Calculated properties

Formula  Space group  Case  Functional  Calculated Eg [eV]  lab value
Al4N3P  Cm  under +1.5% shear between [010] and [100]  DFT (r2SCAN)  0.78  -
strontium dioxide  Pna21  -  hybrid DFT (HSE06)  5.53  -
InGa5P4As2  P3m1  -  r2SCAN50  3.55  -
Sb2SSe2  C2/m  -  CAM-B3LYP  3.31  Sb2SSe2 (alloy, Pnma): band gap = 1.25 eV (nanostructure, optical absorption)
Ru2CuAl3  Cmmm  -  DFT (r2SCAN)  0.00  -
ScIn3Se6  R3  -  DFT (r2SCAN)  0.97  -
Rb2LiRhF6  Fm-3m  -  B1WC  4.02  -
CoNi3V2Si6  Fmm2  -  AM05  0.00  -
SrMgTe2  R-3m  lattice parameters set to CaMgTe2 values  hybrid DFT (HSE06)  2.23  -
GaAl3P2Bi2  R3m  +0.75% biaxial strain in the (0001) plane  hybrid DFT (HSE06)  0.00  -
stannic selenide  R-3m  external pressure of 6 GPa  rVV10  0.00  SnSe2 (CdI2 type (C6), P-3m1) at ambient pressure: band gap = 1.0 eV (indirect)
ordered K0.5Na2.5H2F  Cm  -  hybrid DFT (HSE06)  4.69  -
Y3Ru2Ni  P4/mmm  (110) in-plane biaxial strain of +2%  DFT-PBEsol  0.00  -
ordered In0.75Al0.25Sb  R3m  -  hybrid DFT (HSE06)  0.65  -
Hf2As2Se  P-3m1  -  rSCAN  0.00  -
ordered Ge0.5Si0.5C  P-4m2  (001) in-plane biaxial strain of +1%  DFT-PBEsol  1.49  -